Simulation summary

Zn₃Ni₂Pd₂ (#166), (101̄1) face, d_slab = 3.5 Å by TM (remark: doubtful: it includes the strain energy of another functional's geometry) => surface energy 2.04 J/m2
Ni₂PtCoSi₅ (#156), (112̄0) face, d_slab = 3.7 Å by PBEsol => work function 4.67 eV
Al₆GaN₃P₄ (#160), V_N⁰ (next to 3 Al and 1 Ga), pure-element reservoirs, 42-atom supercell by r2SCAN => defect formation energy 3.33 eV
TiIrO4 (I41md), (110) surface, 9.3 Å film by HSE06 (remark: doubtful: it includes the strain energy of another functional's geometry) => surface energy 1.35 J/m2
La₂PAs (#166), (112̄0) face, d_slab = 4.3 Å by r2SCAN => electron affinity 2.39 eV
cubic spinel Rh₂CuO₄ by r2SCAN => density of states within about 0.4 eV of the Fermi level 0.683 states/eV per atom, spin polarisation near the Fermi level -46.07 %, largest spin moment on one atom 0.370 μB; vs experimental value: Rh2CuO4 (tetragonally distorted spinel, I41/amd): ordered moment = 0.56 μB (powder, for Cu, 4 K, neutron scattering)
ZrSrP₂O₈ (#2), S_O (site 7 of 8), 1-in-32 replacement by LC-ωPBE => calculated widest gap near the Fermi level 10.69 eV, calculated gap between filled and empty levels 10.69 eV
Ru4Ni3, (100) film, about 8 Å thick ({221} on the underlying cubic axes), with Ir for the outermost Ru by LDA => density of states within about 0.2 eV of the Fermi level 1.435 states/eV per atom